Within DFT-PBE, CoPtCu (No. 156) (+4.5% biaxial strain in the (0001) plane, other dimensions held) is found to have a computed band gap of 0.00 eV.
Within DFT-r2SCAN, W3CrN4 (C2/m) (at 10 GPa) is found to have a computed band gap of 0.00 eV.
Within PW91, Zn2Pb2As3P (No. 160) is found to have a computed band gap of 0.00 eV.
Within DFT (LDA), Mo3VS8 (Pmm2) (+0.5% biaxial strain in the (010) plane) is found to have a computed band gap of 0.00 eV.
Measurements on unstrained Ag2CO3 (monoclinic, P21/m) find a band gap of 2.5 eV. Within HSE06@PBE, Ag2CO3 (C2/m) (on the lattice of Na2CO3) is found to have a computed band gap of 2.27 eV.
Li4Cd2SiGeO8 (No. 6) was studied in HSE06@PBE, where its computed band gap equals 4.31 eV.
Within HSEsol, Na2O (Pn-3m) is found to have a computed band gap of 1.81 eV.
CrSe (P63/mmc) was studied in DFT-PBEsol (remark: not the ground state), where its computed band gap equals 0.00 eV.
Within HSE03, ZnInAlO4 (No. 74) (-4.5% uniaxial strain along [010]) is found to have a computed band gap of 3.76 eV.
vacancy-ordered double perovskite Rb2SnBr6 (Fm-3m) (+1% biaxial strain in the (110) plane) was studied in GW (G0W0 from PBE), where its computed band gap equals 3.32 eV.
CaHf2Pb2 (P4/nmm) was studied in DFT-PBEsol, where its computed band gap equals 0.00 eV.
Mg2SSe (No. 160) was studied in HSE03, where its computed band gap equals 3.57 eV.
Within DFT-PBEsol, ZrV2W3 (No. 65) is found to have a computed band gap of 0.00 eV.
When Al0.5Ga1.5O3 (alloy, monoclinic beta, C2/m) is measured, the band gap is 5.15 eV (film, XPS energy loss onset). Ga3AlO6 (No. 8) was studied in RPBE, where its computed band gap equals 2.79 eV.
CsRbSr2Cl6 (No. 38) (+1% biaxial strain in the (001) plane) was studied in HSE06@PBE, where its computed band gap equals 6.59 eV.
Ga3AlB2N6 (No. 8) was studied in rev-vdW-DF2, where its computed band gap equals 1.45 eV.
In the lab, HgGa2S4 (I-4) shows a band gap of 3.0 eV (extrapolated to 0 K, by photoluminescence excitation, on a single crystal). Within HSE06@PBE, HgGa2S4 (No. 82) (on the lattice of HgGa2Se4) is found to have a computed band gap of 2.00 eV.
Within DFT-PBEsol, HfRhGe (No. 189) (+0.75% biaxial strain in the (0001) plane) is found to have a computed band gap of 0.00 eV.
Experiment gives Cu0.9Ni0.1 (alloy) a band gap of 0 eV (metallic, no gap). NiCu9 (No. 187) was studied in DFT-r2SCAN, where its computed band gap equals 0.00 eV.
Fe2RuPb (Fm-3m) was studied in DFT (LDA), where its computed band gap equals 0.00 eV.
Within DFT-PBE, Mg6CuSn (No. 38) (+1% biaxial strain in the (001) plane) is found to have a computed band gap of 0.00 eV.
In the lab, Ga0.5In0.5As (alloy, F-43m) shows a band gap of 0.81 eV. CuPt-type InGaAs2 was studied in DFT-HSE06, where its computed band gap equals 0.48 eV.
Within DFT-PBE, LuTaO4 (P-4m2) (at 6 GPa) is found to have a computed band gap of 2.15 eV.
Within PBE+D3(BJ), InGaSeTe (No. 187) (+3.6% uniaxial strain along [11-20]) is found to have a computed band gap of 0.00 eV.